DFT results

r2SCAN+rVV10 run on Na3VB6O13 (#19) finished: lattice constant a = 7.617 Å, unit-cell edge length b = 10.128 Å, unit-cell parameter c = 12.270 Å; vs measured: a = 7.736, b = 10.188, c = 12.57 Å (273 K, diffraction, on the paper's own axes)